K2In2S3Te (C2), -1% biaxial strain in the (010) plane by HSE -> calculated band gap 2.81 eV
Nb2Ni (Cmmm), atomic ordering with Amm2 symmetry by GGA-PBEsol -> calculated band gap 0.00 eV
Mg2Cd5Te7 (R3m), +2.25% (0001) biaxial strain by HSE -> calculated band gap 1.65 eV
TeO3 (R-3c) by TPSSh -> calculated band gap 2.49 eV; vs observed: optical gap 3.1 eV (at an unstated temperature, by diffuse reflectance)
Pb4CdS2Se3 (R3m), pressurized to 2 GPa by GW (G₀W₀@r2SCAN) -> calculated band gap 0.75 eV
Co5Pb (Cmmm), spins ferromagnetic by GGA-PBEsol -> calculated band gap 0.00 eV
CdSnO3 (R-3c), -1% (0001) biaxial strain by HSE -> calculated band gap 2.57 eV; vs observed: unstrained CdSnO3 (perovskite): band gap 3.0 eV
RhAgPtNiAl4 (Pmmm) by HSE -> calculated band gap 0.00 eV
Ni3Au (P63/mmc), in the unit cell of Ni3In by HSEsol -> calculated band gap 0.00 eV
Y4PtGa3 (Imm2), pressurized to 0.5 GPa by mBEEF -> calculated band gap 0.00 eV
Sr2Ni2SnSi3 (Cm), +1.5% strain applied along the [100] axis by HSE -> calculated band gap 0.00 eV
MgZn3Se3Te (Amm2) by HSE -> calculated band gap 2.12 eV
KCuSe (P4/nmm) by HSE -> calculated band gap 1.45 eV
antifluorite Mg2Ge by r²SCAN -> calculated band gap 0.43 eV; vs observed: band gap 0.54 eV (polycrystal)
BaSnO3 (P21/m) by DFT-LDA -> calculated band gap 2.69 eV; vs observed: BaSnO3 (cubic perovskite, Pm-3m): band gap 3.17 eV (single crystal, 5 K, optical absorption)
Os3Ge (P63/mmc) by r²SCAN -> calculated band gap 0.00 eV
Ta2W9Mo (P-3m1) by GGA-PBEsol -> calculated band gap 0.00 eV
M-fergusonite LuNbO4, in the unit cell of DyNbO4 by HISS -> calculated band gap 6.08 eV
epsilon-InSe (P-6m2), +3.6% uniaxial strain along [11-20], other dimensions held by DFT-LDA -> calculated band gap 0.00 eV; vs observed: unstrained InSe (P-6m2): band gap 1.31 eV (4 K, near-band-edge photoluminescence peak)
AgIn2F7 (R-3m) by vdW-DF-cx -> calculated band gap 0.29 eV
orthorhombic Bi2Se3, +0.75% (001) biaxial strain by evGW0@r2SCAN -> calculated band gap 1.42 eV; vs observed: unstrained Bi2Se3 (tetradymite, R-3m): band gap 0.27 eV (298 K)
Sr2CaSe3 (Cmcm) by HSE -> calculated band gap 2.63 eV
Al4Ge4Te3S (Pm), in the unit cell of Ga4Ge4Te3S by HSE06+D3(BJ) -> calculated band gap 1.25 eV
Mn2FePtPd2 (P4mm) by GGA-PBEsol (remark: not the ground state) -> calculated band gap 0.00 eV
Cd3MnS3Se (Amm2), +2% (001) biaxial strain by MS1 -> calculated band gap 1.03 eV
ZrSn2PtS8 (P3m1), +2% uniaxial strain along [1-100] by r2SCAN+rVV10 -> calculated band gap 0.85 eV
In4Al2N5As (P3m1), in the unit cell of In4Ga2N5As by rev-vdW-DF2 -> calculated band gap 0.00 eV
Si (Pm-3n) by GGA-PBEsol -> calculated band gap 0.00 eV; vs observed: Si (diamond, Fd-3m): band gap 1.11 eV (298 K)
VZr3Se5Te3 (P3m1) by HSE -> calculated band gap 0.00 eV
β-cristobalite-type GeO2 (I-42d) by HSE -> calculated band gap 5.66 eV; vs observed: GeO2 (rutile, P42/mnm): band gap 4.68 eV (10 K, optical absorption)
rock-salt SnSb by HSE -> calculated band gap 0.00 eV; vs observed: SnSb (alloy, R-3m): band gap 0 eV (metallic, no gap)
YIn2Ga2As5 (Immm) by r²SCAN -> calculated band gap 0.00 eV